First-principles data

orthorhombic Cd1 S1 Se1 Zn1 (I2₁2₁2₁)
functional: r2SCAN
magnetic moment per atom: 0.00 μB/atom

rhombohedral As1 Hg1 In1 Se1 (R3m)
functional: Boltzmann equation in r2SCAN+rVV10
remark: without scattering by electrons
ratio of largest to smallest principal lattice thermal conductivity at room temperature from the phonon Boltzmann equation at the r²SCAN level: 1.78
κ_lat along the lowest-conductivity axis (T = 300 K, BTE, r²SCAN): 0.98 W/m-K
average lattice thermal conductivity at room temperature (r2SCAN+rVV10): 1.49 W/m-K

orthorhombic thulium borate (Ama2)
functional: r2SCAN
average volume per atom: 11.3 Å³/atom
lab value: TmBO3 (P63/mcm): volume 10.88 Å³/atom (diffraction)

orthorhombic Au7 Rb3 (Cmmm)
functional: r2SCAN
magnetic moment per atom: 0.00 μB/atom

beta-tin (I4₁/amd)
functional: r2SCAN
width of the energy window where the principal components of Re ε differ in sign: 0.00 eV
CIE 1976 a,b chroma: 1
CIELAB lightness: 93.8
CIELAB a*: -1
CIELAB b*: -1
minimum plasma energy over polarizations: 8.53 eV

monoclinic Lu1 O4 W1 (P2/c)
functional: r2SCAN+U
magnetic moment per atom: 0.00 μB/atom

tetragonal K2 O8 V3 (P4bm)
functional: r2SCAN
crystal density: 2.88 g/cc
decomposition energy ΔE_d (compound minus competing phases): -11 meV atom⁻¹
cohesive energy (E_coh): 5.54 eV per atom

monoclinic Cu2 In2 S5 Zn1 (Cm)
functional: HSE06
calculated bandgap energy: 1.17 eV

HoVO3 (Pnma)
functional: r2SCAN+U
shear modulus μ: 91 GPa
elastic modulus (E): 238 GPa

tetragonal I1 Sb1 Zn2 (I-42d)
functional: HSE06
calculated bandgap energy: 2.01 eV

monoclinic As4 S3 Y8 (C2/m)
functional: r2SCAN
average volume per atom: 24.3 Å³/atom

tetragonal Se1 V3 (110) surface (I-42m)
functional: r2SCAN
surface energy γ: 0.33 J/m²

hexagonal Ir1 Mg2 Sn1 (P6₃/mmc)
functional: r2SCAN, for the best-conducting or the mean polarisation
remark: above a zero of ε1 at 3.14 eV that is too damped to count
lowest plasmon energy for the most conductive or the average polarisation: 14.59 eV

tetragonal Ge1 S4 Zn2 (I-42m), temperature: 300, mass of: S, mass: 79.0
functional: Boltzmann equation in the hybrid HSE06, with S's mass set to 79
orientationally averaged κ_ph at room temperature from the BTE with HSE06 force constants and an artificial mass for one element: 8.87 W/m-K
largest principal value of the HSE06 BTE lattice thermal conductivity tensor at room temperature after mass substitution on one element: 12.42 W/m-K
lowest directional κ_L at room temperature from the HSE06 phonon Boltzmann transport equation with one element's mass modified: 7.10 W/m-K
lattice thermal conductivity anisotropy ratio κ_max/κ_min at room temperature (BTE, HSE06, one element's mass changed): 1.75
average κ_L without isotope scattering at room temperature (HSE06 BTE, one element's mass modified): 9.04 W/m-K
mean frequency-normalised phonon broadening at room temperature from HSE06 Boltzmann transport with one element's atomic mass artificially changed: 0.91 %

YCu2 (Imma)
functional: r2SCAN
r2SCAN London penetration depth λ_L in the clean limit, including any SOC correction: 56 nm
intrinsic coherence length ξ_0 (r²SCAN, SOC-corrected where applicable): 559 nm
electron–phonon coupling constant times mean square phonon energy (r2SCAN, including any spin–orbit correction): 88 meV²
Allen–Dynes logarithmic average frequency: 10.4 meV

Ta5Ga2C3 (R-3m)
functional: r2SCAN, quasi-harmonic to first order
mean linear thermal expansion coefficient at room temperature from r2SCAN: 6.9 ppm/K
linear thermal expansivity α averaged from 300 K to 1000 K using the r2SCAN meta-GGA: 7.75 ppm/K
r2SCAN Grüneisen parameter γ at room temperature: 1.85
r2SCAN thermal pressure coefficient at room temperature: 4.63 MPa/K

NaPd4Tl6 (I-42m)
functional: r2SCAN, intrinsic part, bands filled at 300 K
spin-Hall conductivity (SHC) at the r²SCAN level: 456 ħ/e S/cm

monoclinic Nb4 O15 Sr3 Ti1 (100) surface (Pc)
functional: r2SCAN
surface energy γ: 1.05 J/m²

alpha-lithium aluminum hexahydride, temperature: 300, mass of: H, mass: 4.7
functional: Boltzmann equation in r2SCAN, with H's mass set to 4.7
off-diagonal share of the phonon thermal conductivity at room temperature from r2SCAN Boltzmann transport with one atomic species assigned a different mass: 17.60 %
four-phonon contribution to the total scattering rate of heat-carrying phonons at room temperature with one element's mass modified (BTE, r2SCAN): 8.8 %
Λ_50 at room temperature (phonon BTE, r2SCAN, mass of one element changed): 17.3 nm
lattice thermal conductivity along the a axis at room temperature from the Boltzmann transport equation in r2SCAN with the atomic mass of one element changed: 4.47 W/m-K
b-axis lattice thermal conductivity at room temperature (BTE, r2SCAN) with the atomic mass of one element changed: 4.47 W/m-K
lattice thermal conductivity along the c axis at room temperature (BTE, r2SCAN, one element's mass modified): 4.57 W/m-K

hexagonal Be4 Hf1 Ni1 (P-6m2)
functional: r2SCAN
magnetic moment per atom: 0.00 μB/atom

orthorhombic Al2 Mg1 N4 Si1 (Pmn2₁), temperature: 300
functional: Boltzmann equation in r2SCAN
r²SCAN-calculated mean κ_ph at room temperature: 103.41 W/m-K
κ_lat along the lowest-conductivity axis (T = 300 K, BTE, r²SCAN): 99.39 W/m-K
ratio of largest to smallest principal lattice thermal conductivity at room temperature from the phonon Boltzmann equation at the r²SCAN level: 1.08
mean fractional phonon linewidth at room temperature from r²SCAN Boltzmann transport calculations: 0.30 %
off-diagonal share of the lattice thermal conductivity at room temperature from r2SCAN Boltzmann transport: 0.00 %

W (Im-3m), (211) surface
functional: r2SCAN
surface energy γ: 3.73 J/m²
lab value: W (Im-3m): mean surface energy 2.9 J/m² (crystal-vapour)

LiCuCO3 (Ibca)
functional: HSE06
average volume per atom: 11.1 Å³/atom

monoclinic O8 Sr2 Ti3 (C2/m)
functional: r2SCAN
ion-clamped dielectric constant (r²SCAN): 5.32